| crystal | space group | case | experimental value | method | remark | calculated E$_g$ [eV] |
|---|---|---|---|---|---|---|
| TiSrBaTe$_2$Se$_2$ | P2$_1$, No. 4 | - | - | HSE06 hybrid DFT | - | 2.39 |
| AlSb | P4$_2$/mnm, No. 136 | - | AlSb (sphalerite, F-43m): band gap = 1.58 eV (300 K, indirect) | HSE06 hybrid DFT | - | 1.33 |
| Ga$_3$In$_2$P$_3$As$_2$ | R3m, No. 160 | - | - | r2SCAN+SOC | - | 0.48 |
| HfCdN$_2$ | R$\bar{3}$m, No. 166 | - | - | GGA-PBEsol | - | 1.72 |
| NiCuRu$_2$ | Pmm2, No. 25 | lattice parameters set to Ru$_2$PtNi values | - | HSE06 hybrid DFT | - | 0.00 |
| RbO$_2$Cl | Cmcm, No. 63 | strained +5.4% in shear between [001] and [100] | - | PBE0 | - | 5.00 |
| Si$_2$GeP$_4$ | Imma, No. 74 | - | - | v2-sregTM | - | 0.00 |
| AlB$_4$N$_5$ | I$\bar{4}$m2, No. 119 | (001) biaxial strain, ε$_∥$ = -2.25%, ε$_⊥$ = 0 | - | TPSS | - | 3.10 |
| Sc$_2$Te | P4/nmm, No. 129 | - | - | r2SCAN meta-GGA | doubtful: it relaxed to a cell whose proportions differ from the given one's by over 8% | 0.00 |
| Zn$_2$Pt | P$\bar{3}$m1, No. 164 | lattice parameters set to PtAu$_2$ values | - | vdW-DF-C09 | - | 0.00 |
| Al$_2$CaS$_4$ | I422, No. 97 | - | Al2CaS4 (Fddd): optical gap = 4.83 eV (at 13 K, by optical absorption, on a single crystal) | evGW@r2SCAN | - | 5.90 |
| ScInS2 | R3m | -3.6% biaxial strain in the (0001) plane | - | HSE06 hybrid DFT | - | 0.67 |